When NbRb3O8 in I-42m is calculated with MACE-MPA-0 (machine-learned potential), the average volume per atom is 17.7 A^3/atom. When Ir5NiCr2 in I4/mmm is calculated with PBEsol, the average volume per atom is 13.1 A^3/atom. When PrTlS2 in R-3m is calculated with PBEsol, the net spin moment is 0.50 μ_B/atom. When NbCs3O4 in Imm2 (biaxial ε∥ = -1.5%, (001) plane) is calculated with HSE06, the cell length a is 6.556 angstrom, the b-axis lattice constant is 9.024 angstrom, the cell parameter along the c axis is 7.137 angstrom, the mass density is 4.370 g/cm3, the mean NN distance is 2.213 angstrom and the min. Cs–1NN distance is 2.788 angstrom. When Pd8TeS in P-4 is calculated with PBEsol, the DOS within ~0.2 eV of EF is 0.465 states/eV per atom. We ran r2SCAN on MoSrPO2 in P4/mmm (under 4 GPa) and found that its volumetric strain is -2.564 %. Measurements on C6H2B2Cl2O4 (P-1) at ambient pressure find a volume of 13.04 Å³/atom (100 K, diffraction). When C6H2B2Cl2O4 in P-1 (under 6 GPa) is calculated with r2SCAN+D3(BJ), the average volume per atom is 10.2 A^3/atom. When Y8ON in C2 is calculated with MS1, the DOS within ~0.2 eV of EF is 1.322 states/eV per atom. We ran PBEsol on Al3Ni2Ru in P-3m1 and found that its E_form is -0.66 eV per atom. When VRb3SeTe3 in R3m is calculated with HSE06, the calculated minimum vertical band gap is 1.607 eV and the reciprocal of the direction-averaged inverse hole effective mass is 0.872 mₑ. When CuBaO6I in P-31c is calculated with PBEsol, the average volume per atom is 14.7 A^3/atom. When VTiHfTe6 in P3m1 is calculated with MS-PBEl (remark: doubtful: it includes the strain energy of another functional's geometry), the E_form is -0.62 eV per atom. When C16H12Se2 in P21/c is calculated with mBEEF (remark: doubtful: the result may have an error that comes from the set-up or the analysis), the conduction-band effective mass is 7.90 mₑ. We ran r2SCAN on RuCo2Ni in Cm (remark: doubtful: it includes the strain energy of another functional's geometry) and found that its E_form is 0.15 eV per atom. We ran PBEsol on Ga13C2 in R-3m and found that its average volume per atom is 19.3 A^3/atom. We ran r2SCAN-L on W4Ta3Mo9 in Pm-3m and found that its calculated energy band gap is 0.00 eV.